Simulation summary

LaPtSn [P-6m2], -3.6% equibiaxial strain in (11-20); HSE06; atomic volume 24.0 Å^3/atom [lab value: unstrained LaPtSn (Pnma): volume 23.63 Å³/atom (diffraction)]
TiPtSi [P6_3mc]; PET-OMat-S (machine-learned potential); atomic volume 15.6 Å^3/atom
MgHg3SeTe2S [Pm]; HISS; atomic volume 30.3 Å^3/atom
AuAg4In [P2/m]; HSE03; atomic volume 18.4 Å^3/atom
Pb2OFBr [Cmme]; HSE06; atomic volume 22.5 Å^3/atom
K2HfF4BrCl [Cm], under 3 GPa; SevenNet-0 (machine-learned potential); atomic volume 19.8 Å^3/atom
LiGaSTe [I2_12_12_1]; PBEsol; atomic volume 23.9 Å^3/atom
MgAl2Se4 [R-3m]; PET-OMat-S+D3(BJ) (machine-learned potential); atomic volume 23.8 Å^3/atom
MgCd4S3Te2 [R3m]; HSEsol; atomic volume 27.9 Å^3/atom
AlB3As4 [R3m], under 4 GPa; PBEsol; atomic volume 15.1 Å^3/atom
Co2PtNiAl2 [P-4m2]; HSE06 (remark: doubtful); atomic volume 15.2 Å^3/atom
Cs2CuAgPo2 [P-4m2]; PET-MAD-S 1.6 (machine-learned potential); atomic volume 36.3 Å^3/atom
Na2YBiO4 [P2/m], at 7.5 GPa; LDA; atomic volume 12.7 Å^3/atom
IrPt3 [Pmmm]; AM05; atomic volume 14.7 Å^3/atom
Cs2SrZn2Se3S [Cm]; PBEsol; atomic volume 29.4 Å^3/atom
Ca3Al2S6 [R3]; LDA; atomic volume 23.2 Å^3/atom
VAu4 [Fmmm]; r2SCAN; atomic volume 16.6 Å^3/atom
MgIr2ZnGa2 [P-3m1]; PET-MAD-S 1.6 (machine-learned potential); atomic volume 14.3 Å^3/atom
ordered W0.25Mo0.75C [Pmm2]; HISS; atomic volume 10.0 Å^3/atom
Fr2K2Br3Cl [Pm]; HSE06; atomic volume 42.9 Å^3/atom
PbGe2SeTe2 [P3m1]; SCAN+rVV10; atomic volume 27.5 Å^3/atom
CaTl2SnSe4 [I-42m]; PBE0-1/3; atomic volume 29.7 Å^3/atom
Sb2Se2Te [R-3m], uniaxial [11-20] strain of -3%; HSE06+D3(BJ); atomic volume 26.5 Å^3/atom [lab value: unstrained Sb2Se2Te (R3m): volume 28.79 Å³/atom (diffraction)]
Ba3GeSe5 [I4/mcm]; r2SCAN; atomic volume 31.1 Å^3/atom